Calculated properties

HSE06 gives LaYSi2B2O10 (Pc) a net magnetization of 0.00 μB/atom.
r²SCAN gives Sc6Rh8Pb3 (P-3m1, No. 164) a net magnetization of 0.00 μB/atom.
HSE06 gives TlInS2 (R-3m) a HSE06 hole complexity factor of 3.9, a smallest principal hole effective mass (HSE06) of 0.14 m_0, a mh* in the heaviest direction (HSE06) of 1.84 m_0, a min[E_VB1(k) − E_VB2(k)] for the top two valence bands near the VBM (HSE06) of 1.04 eV, an assured hole complexity factor calculated with the HSE06 hybrid functional of 3.9 and an assured hole density-of-states effective mass (HSE06) of 0.88 m_0.
r²SCAN gives Sc5SiS4 (I4/m, No. 87) a volume of 18.3 Å^3/atom.
r²SCAN gives W2NiRh2Ir3(001) (Amm2, No. 38) (no spin) an E_surf of 2.60 J/m^2.
r2SCAN+U gives LiMgVO4 (I-4, No. 82) a net magnetization of 0.00 μB/atom.
r²SCAN predicts that UPt5Cd2 (P4/mmm, No. 123) has a bulk elastic modulus of 176 GPa.
r²SCAN predicts that AcPd2 (Cmcm, No. 63) has a bulk elastic modulus of 86 GPa.
r2SCAN+rVV10 gives CsW2ReTe3 (P2_1/m, No. 11) a mass per unit volume of 8.79 g/cm3, a ΔE vs. competing phases of 73 meV atom⁻¹, an atomisation energy per atom of 5.06 eV/atom and a total DOS at the Fermi energy of 0.41 per eV per atom.
r²SCAN gives Tl2SrSe2 (R-3m, No. 166) a net magnetization of 0.00 μB/atom.
r2SCAN+rVV10 gives GaCrS3(0001) (P31c, No. 159) (remark: may be polar) an E_surf of 0.26 J/m^2.
r²SCAN predicts that Ba2CeYTi2N6 (Cc, No. 9) has a ΔHf of -1.57 eV/atom.
r²SCAN gives Co3CuGe4 (Pm, No. 6) a volume of 13.3 Å^3/atom.
r²SCAN predicts that RbYU2O8 (R-3m, No. 166) has a weighted surface energy of the Wulff shape of 0.57 J/m^2, a Wulff area fraction of the main facet family of 74 %, an equilibrium morphology flatness of 1, a particle elongation (Gibbs–Wulff construction) of 1, a particle sphericity from the Wulff construction of 0.85 and a 5 nm particle formation energy of -3.267 eV/atom.
r2SCAN+U+rVV10 predicts that Mn23V2O50 (R-3, No. 148) has a bulk elastic modulus of 55 GPa.
r²SCAN predicts that Hf2NiGe2PS (P-3m1, No. 164) has a ΔHf of -0.81 eV/atom.
r²SCAN predicts that ScHf2Ti3N6 (C2/m, No. 12) has a volume of 10.5 Å^3/atom.
r²SCAN predicts that interstitial H in PtIn3 (Cmcm) has an Eb of one added H atom of -0.58 eV, a V(host + one H atom) − V(host) of 7.8 Å3 and a change in the cell's net magnetic moment due to a single hydrogen interstitial of 0.00 μ_B.
r²SCAN predicts that HfWC2 (P6_3/mmc, No. 194) has a ΔHf of -0.61 eV/atom.
the study of a defect (r2SCAN+rVV10, against HSE06's band edges, with one trapped carrier's self-interaction removed) predicts that S on Cl's site in KTl3Cl4 (Im-3m) has an E_form (mid-gap Fermi level, growth conditions favoring the defect) of 0.52 eV.
HSE06 gives Ga7RhTi8O28 (P1, No. 1) a calculated Eg (with SOC) of 2.86 eV and a ΔE vs. competing phases of 113 meV atom⁻¹.
HSE06 gives LiSrAl2N3 (C2/m, No. 12) a ΔHf of -1.09 eV/atom.
r²SCAN gives the (110) surface of MgHgSi2O6 (C2/c) an E_surf of 0.79 J/m^2.
HSE06 predicts that NaTlSr3O4 (R-3m) has a calculated Eg of 2.81 eV.
r²SCAN predicts that PdPtIn2 (P-3m1, No. 164) has a volume of 18.9 Å^3/atom.
LDA predicts that Si5O(AsO4)6 (R-3, No. 148) has a modulus of rigidity of 52 GPa and an E-modulus of 126 GPa.
r2SCAN+rVV10 gives Cs3PbCl7 (P4/mbm) a ΔHf of -1.76 eV/atom.
HSE06, of the electrons alone, at long wavelengths gives SrHfSiO5 (C2/c, No. 15) a Δn of 0.064 and a refractive index of 1.786.
r2SCAN+rVV10 gives MgHfTe3 (R-3, No. 148) a net magnetization of 0.00 μB/atom.
r²SCAN gives Sc4AlN2Cl (P6_3/mmc, No. 194) a modulus of rigidity of 77 GPa and an E-modulus of 185 GPa.
r²SCAN predicts that TiRh (P4/mmm) has a volume of 14.7 Å^3/atom. In the lab, it shows a volume of 14.95 Å³/atom (diffraction).
r²SCAN predicts that Ba24LaO25 (C2, No. 5) has a volume of 21.8 Å^3/atom.